According to HSE, Rb<sub>4</sub>Sn<sub>3</sub>Br<sub>12</sub> in R-3 has a theoretical band gap of 0.8 eV.

At the r²SCAN+rVV10 level, Y<sub>2</sub>CI in P6<sub>3</sub>/mmc shows a mass density of 5.87 g/cm^3, an energy relative to the most stable decomposition products of -39 meV per atom, a cohesive energy of 5.43 eV atom⁻¹ and a density of states at the Fermi level of 0.55 per eV per atom.

At the r²SCAN level, Ta2NbN3 in P-62m shows a G of 248.5 GPa and a Young's modulus (Y) of 603 GPa.

At the r²SCAN+rVV10 level, RbZn<sub>4</sub>As<sub>3</sub> in P6<sub>3</sub>/mmc shows a G of 29 GPa and a Young's modulus (Y) of 74 GPa.

According to optB86b-vdW, ilmenite KSbO<sub>3</sub> has a net magnetic moment μ of 0.0 μ_B/atom.

At the r²SCAN+rVV10 level, RbLa2I5 in I4/mcm shows a net magnetic moment μ of 0.0 μ_B/atom.

In experiments on CsClO4 (Pnma), the formation enthalpy is -443.1 kJ/mol (298.15 K, evaluated thermochemical table). According to r²SCAN, CsClO<sub>4</sub> in Cmcm has an E<sub>f</sub> of -0.8 eV atom⁻¹.

According to GGA-PBE, W<sub>2</sub>Re<sub>3</sub>Co<sub>3</sub>B<sub>4</sub> in Pm has a mass density of 14.88 g/cm^3, an energy relative to the most stable decomposition products of 95 meV per atom, a cohesive energy of 6.95 eV atom⁻¹ and a density of states at the Fermi level of 0.56 per eV per atom.

According to GGA-PBE, Y<sub>3</sub>Pt<sub>4</sub>Al<sub>4</sub> in Immm has a mass density of 9.07 g/cm^3, an energy relative to the most stable decomposition products of 4 meV per atom, a cohesive energy of 5.53 eV atom⁻¹ and a density of states at the Fermi level of 0.64 per eV per atom.

At the r²SCAN+rVV10 level, HgPt(CN)2 in Amm2 shows a cell volume per atom of 22 Å^3/atom.

When LaBO3 (Pnma) is measured, the volume is 12.39 Å³/atom (296 K, diffraction). According to GGA-PBE, aragonite-type LaBO<sub>3</sub> has a cell volume per atom of 13 Å^3/atom.

According to r²SCAN, CsBaGa<sub>2</sub>Sn<sub>2</sub> in P6<sub>3</sub>/mmc has a net magnetic moment μ of 0.0 μ_B/atom.

According to r²SCAN, Li<sub>2</sub>Th<sub>3</sub>Sb<sub>2</sub>O<sub>4</sub> in R-3m has a mass density of 7.92 g/cm^3, an energy relative to the most stable decomposition products of 131 meV per atom and a cohesive energy of 5.99 eV atom⁻¹.

At the r²SCAN+U level, AgMnF3 in R-3 (remark: the magnetic order is undecided) shows a net magnetic moment μ of 1.0 μ_B/atom.

At the r²SCAN linear response, mean field level, NiOsO<sub>4</sub> in P2/c (transition: Curie) shows a T<sub>C</sub>^MFA (linear response) of 702 K.

According to r²SCAN, Bi<sub>2</sub>MoO<sub>6</sub> in Fmm2 has a net magnetic moment μ of 0.0 μ_B/atom.